First-principles data

- Ga1 In1 O3 (R32): CHGNet 0.3.0 (machine-learned potential) V/N 11.6 Å³ per atom [expt.: Ga1 In1 O3 (P63/mmc): volume = 11.42 Å³/atom (diffraction)]
- Ge1 Se1, atomically thin sheet, uniaxial ε = +3% along the shortest lattice translation: LDA (remark: doubtful: the k-points may have missed a band edge, or a crossing of bands) EA 3.71 eV
- HfSiC2 (P63mc): r2SCAN mh* (harmonic average over directions) 0.504 m_e
- alpha-Ta: revPBE compression modulus 196 GPa [expt.: bulk modulus = 197 GPa (polycrystal, 293 K)]
- PbSi3C2Ge2 (P3m1), at 2 GPa: rev-vdW-DF2 V/N 16.2 Å³ per atom
- Fe2 Hf1 O6 Sr1 (R3), +2% (0001) biaxial strain: optB88-vdW total magnetic moment per atom 0.00 μB/atom
- Mg1 S1 Sn1 Te1 (P4/mmm), under an applied pressure of 1.5 GPa: LDA (remark: doubtful) near-Fermi-level density of states (DOS, window half-width ≈ 0.2 eV) 0.123 states/eV per atom
- Ge3 V1 (Pm-3n): r2SCAN total magnetic moment per atom 0.49 μB/atom
- SnPbTi2O6 (P4mm): PBE theoretical band gap Eg 1.11 eV
- O3 Sn1 Sr1 (Cmcm): MACE-MPA-0 (machine-learned potential) V/N 13.8 Å³ per atom [expt.: O3 Sn1 Sr1 (Pnma): volume = 13.13 Å³/atom (diffraction)]
- TaCo2Ag (P4/mmm): PBE lattice constant a 4.019 Å, cell length c 3.380 Å, ρ 12.37 g/cm³, mean nearest-neighbour distance 2.626 Å
- Se1 Sn1, atomically thin sheet: HSE06 IP 4.92 eV
- Ba2 Se6 Ti1 Zr1 (Pmm2): PBE lattice constant a 5.185 Å, lattice parameter b 10.25 Å, cell length c 5.280 Å, ρ 5.250 g/cm³, mean nearest-neighbour distance 2.732 Å
- In2Al3NP4 (R3m): GFN1-xTB (tight binding) (remark: without LO-TO splitting) top zone-centre optical mode 494 cm⁻¹
- Ge1 O6 Sn1 Zn2 (R3), -0.75% (0001) biaxial strain: r2SCAN mh* (harmonic average over directions) 2.295 m_e
- In2Ga5As7 (R3m), +1% biaxial strain in the (0001) plane: PET-OMAD-S (machine-learned potential) V/N 24.7 Å³ per atom
- K4 O5 V2 (C2/c): r2SCAN max. atomic spin moment ms 1.650 μB
- Ga7 In1 S1 Se7 (P3m1): PBE+D3(BJ) electron band mass 0.11 m_e
- Ag2 Br6 Se1 (Fm-3m): LDA (remark: doubtful: it includes the strain energy of another functional's geometry) ΔHf -0.14 eV/atom
- F1 Mn2 P1 (R-3m): PBEsol (remark: doubtful: it includes the strain energy of another functional's geometry) ΔHf -0.56 eV/atom
- Mg1 O2 Zn1 (R-3m): rigid-ion Morse (force field) relative total energy (Cm phase taken as zero) -95.27 meV/atom
- TiS2 (P42/nmc): GFN1-xTB (tight binding) (remark: doubtful) near-Fermi-level density of states (DOS, window half-width ≈ 0.2 eV) 2.904 states/eV per atom
- Hf1 O9 Pb3 Ti2 (Cmmm): PBEsol frequency of the lowest Γ-point optical mode (negative values denote imaginary frequencies) -177.0 cm⁻¹
- S5 Se3 Sn4 (P3m1): PBEsol+D3(BJ) mh* (harmonic average over directions) 0.509 m_e